When BaMn2Bi2 (space group I4/mmm) is calculated with r2SCAN+rVV10, the magnitude of the Mn quadrupole coupling constant is 11.2 MHz, the position of the highest-frequency peak in the manganese NQR spectrum is 3.36 MHz, the main component Vzz of the EFG tensor at Bi is 3.78 ×10²¹ V/m², the EFG asymmetry (Bi) is 0.00, the magnitude of the Bi quadrupole coupling constant is 38.6 MHz and the position of the highest-frequency peak in the bismuth NQR spectrum is 6.43 MHz.
When AsP (space group C2/m) is calculated with HSE, the computed band gap is 0.26 eV. In experiments on P0.5As0.5 (alloy, Cmce), the band gap is 0.26 eV (absorption edge from polarised infrared reflection).
When V2PtN (space group Cmcm) is calculated with r²SCAN, the V/N is 11.5 A^3/atom.
When Sc2Pt5Au (space group Pbam) is calculated with r²SCAN, the 3d-projected electron count per Sc site in the occupied bands is 1.8, the EF-referenced center of mass of the occupied Sc 3d partial DOS is -3.10 eV, the 5d-projected electron count per Pt site in the occupied bands is 9.0, the EF-referenced center of mass of the occupied Pt 5d partial DOS is -3.22 eV, the 5d-projected electron count per Au site in the occupied bands is 9.6 and the EF-referenced center of mass of the occupied Au 5d partial DOS is -4.86 eV.
We ran r²SCAN on Y3Pd20P6 (space group Fm-3m) and found that its B0 is 165 GPa.
We ran r2SCAN+rVV10 on Cs3Sc2PaSe6 (space group C2/m) and found that its closest Sc–Se contact distance is 2.77 Å, its closest Pa–Se contact distance is 2.88 Å and its closest Cs–Se contact distance is 3.49 Å.
We ran HSE on KCrAs2O7 (space group P-1) and found that its computed band gap is 4.88 eV.
When Ca2Pd3Ga2 (space group C2/m) is calculated with r²SCAN, the CIELAB lightness is 77, the a* is 2, the CIELAB yellow-blue coordinate b* is 10 and the C*ab is 10.
We ran r²SCAN on MgZrIr2 (space group Fm-3m) and found that its CIELAB lightness is 72, its a* is 13, its CIELAB yellow-blue coordinate b* is -1 and its C*ab is 13.
We ran r2SCAN+rVV10 on La4BiAs3 (space group Pmmm) and found that its G is 40.3 GPa, its Young modulus is 100 GPa, its Poisson coefficient is 0.25, its density is 6.59 g/cm³, its bulk modulus B is 65.9 GPa and its elastic anisotropy (universal index) is 0.96.
We ran r²SCAN on V4InC3 (space group P63/mmc) and found that its main component Vzz of the EFG tensor at In is -18.3 ×10²¹ V/m², its EFG asymmetry (In) is 0.00, its magnitude of the In quadrupole coupling constant is 342 MHz and its position of the highest-frequency peak in the indium NQR spectrum is 57.0 MHz.
When Pd8SiSb2 (space group C2/m) is calculated with r²SCAN, the absorption cross section per unit volume of a small sphere in water from 400 to 700 nm is 21 μm²/μm³ and the absorption cross section per unit volume of a small sphere in water from 700 to 1350 nm is 4.9 μm²/μm³.
When SrIrGa (space group C2/m) is calculated with r²SCAN, the interband part of Im ε(ω) at a photon energy of 0.5 eV is 42, the interband part of Im ε(ω) at a photon energy of 0.75 eV is 27, the interband part of Im ε(ω) at a photon energy of 1 eV is 16, the interband part of Im ε(ω) at a photon energy of 1.25 eV is 15, the interband part of Im ε(ω) at a photon energy of 1.5 eV is 14 and the interband part of Im ε(ω) at a photon energy of 2 eV is 14.
When Ca5Ag2Si2 (space group Cmce) is calculated with r²SCAN, the dNN(Si–Si) is 2.44 Å, the closest Ca–Ag contact distance is 3.12 Å and the closest Ca–Si contact distance is 3.12 Å.
When Ba6Te2Se3S (space group C2/m) is calculated with r2SCAN+rVV10, the B0 is 38 GPa.
We ran r²SCAN on Au2In3Al (space group P-4m2) and found that its interband part of Im ε(ω) at a photon energy of 0.5 eV is 50, its interband part of Im ε(ω) at a photon energy of 0.75 eV is 29, its interband part of Im ε(ω) at a photon energy of 1 eV is 18, its interband part of Im ε(ω) at a photon energy of 1.25 eV is 13, its interband part of Im ε(ω) at a photon energy of 1.5 eV is 11 and its interband part of Im ε(ω) at a photon energy of 2 eV is 18.
When Na2AlF5 (space group Cmcm) is calculated with HSE, the computed smallest direct band-gap energy Eg,dir is 8.75 eV and the computed band gap in the presence of spin-orbit coupling is 8.75 eV.
When RhPtIn4 (space group P4/mmm) is calculated with r²SCAN, the Rh 4d partial density of states at the Fermi level per eV per Rh atom is 0.52, the Pt 5d partial density of states at the Fermi level per eV per Pt atom is 0.21, the In 5s partial density of states at the Fermi level per eV per In atom is 0.061 and the In 5p partial density of states at the Fermi level per eV per In atom is 0.33.
When In2SnBi2 (space group C2/m) is calculated with r2SCAN+rVV10, the G is 7.7 GPa, the Young modulus is 22.0 GPa, the Poisson coefficient is 0.42, the density is 8.74 g/cm³, the bulk modulus B is 46.2 GPa and the elastic anisotropy (universal index) is 10.
When TlGdW2O8 (space group P-3m1) is calculated with r²SCAN, the closest W–O contact distance is 1.74 Å, the closest Gd–O contact distance is 2.28 Å and the closest Tl–O contact distance is 2.98 Å.
We ran r²SCAN on SrCd4O5 (space group I4/m) and found that its valence-band hole effective mass within the ab plane is 1.9 m_e and its effective hole mass along the crystallographic c axis is 1.9 m_e.
When Ca2Ag2Zn15 (space group R-3m) is calculated with r²SCAN, the unscreened Drude plasma frequency ħω_p is 5.17 eV, the minimum unscreened plasma energy over polarizations is 4.61 eV, the lowest plasmon energy ħω_pl is 11.45 eV, the plasmonic quality factor −ε1/ε2 at 633 nm is 0.62, the total solar absorptance of an opaque surface is 26 % and the light transmittance τv of a 10 nm layer is 18 %.
When Cu6Ge5 (space group C2/c) is calculated with r²SCAN, the 3d-projected electron count per Cu site in the occupied bands is 9.7, the EF-referenced center of mass of the occupied Cu 3d partial DOS is -3.78 eV, the 4s-projected electron count per Ge site in the occupied bands is 1.6, the EF-referenced center of mass of the occupied Ge 4s partial DOS is -8.51 eV, the 4p-projected electron count per Ge site in the occupied bands is 2.9 and the EF-referenced center of mass of the occupied Ge 4p partial DOS is -3.69 eV.
When Fe2Rh3Pt2 (space group Cmmm) is calculated with r²SCAN, the magnetic moment is 0.00 μB/atom.
When ZrRu4Sn3 (space group I4/mmm) is calculated with r²SCAN, the unscreened Drude plasma frequency ħω_p is 2.44 eV, the minimum unscreened plasma energy over polarizations is 1.90 eV, the lowest plasmon energy ħω_pl is 18.99 eV, the total solar absorptance of an opaque surface is 52 %, the light transmittance τv of a 10 nm layer is 22 % and the hyperbolic spectral bandwidth Δ(ħω) is 0.00 eV.
When Hf2Al (space group I4/mcm) is calculated with r²SCAN, the dNN(Al–Al) is 2.62 Å and the closest Hf–Al contact distance is 2.90 Å.
We ran r²SCAN on IrSbS (space group Pbca) and found that its electron effective mass along [100] is 0.54 m_e, its electron mass parallel to the b-axis is 0.78 m_e and its conduction-band effective mass along c is 0.86 m_e.
We ran r²SCAN on Ti3Au2Zn4 (space group C2/m) and found that its computed band gap in the presence of spin-orbit coupling is 0.00 eV.
When Ca2B2O5 (space group P21/c) is calculated with r²SCAN, the 2p-projected electron count per B site in the occupied bands is 1.1, the band center ε_2p − E_VBM of occupied B states is -4.27 eV, the 2p-projected electron count per O site in the occupied bands is 5.1 and the band center ε_2p − E_VBM of occupied O states is -2.47 eV.
When Ba3GaO4F (space group I4/mcm) is calculated with r²SCAN, the average Bader volume per Ba atom is 22.8 Å3, the average Bader volume per Ga atom is 9.1 Å3, the average Bader volume per O atom is 15.6 Å3 and the average Bader volume per F atom is 13.2 Å3.
We ran r2SCAN+rVV10 on CsLiInBr3 (space group P21/m) and found that its E_f is -1.46 eV/atom.
When Ca2PdAs2 (space group C2/m) is calculated with r²SCAN, the stiffness coefficient c44 is 29.7 GPa, the stiffness coefficient c55 is 38.1 GPa, the stiffness coefficient c66 is 27.7 GPa, the stiffness coefficient c15 is -10.9 GPa, the stiffness coefficient c25 is -6.3 GPa and the stiffness coefficient c35 is -22.3 GPa.